Q: What does G0W0 with spin-orbit coupling give for ordered Sr0.75Ca0.25B2O4 (space group P-1, no. 2)?
A: The theoretical band gap is 8.77 eV.

Q: What does HSE give for CaSiN2 (space group I-42d, no. 122)?
A: The theoretical band gap is 5.40 eV.
Experiment gives CaSiN2 (Pbca) an optical gap of 4.5 eV (at an unstated temperature, by diffuse reflectance).